Task: estimate the MACE-MPA-0 (machine-learned potential) result for α-lead(II) fluoride.
Answer: volume 17 Å³/atom
Experiment gives PbF2 (Pnma) a volume of 16.01 Å³/atom (diffraction).

Task: estimate the PBE+D4 result for Al2In2P3As in Pmm2, No. 25.
Answer: volume 23 Å³/atom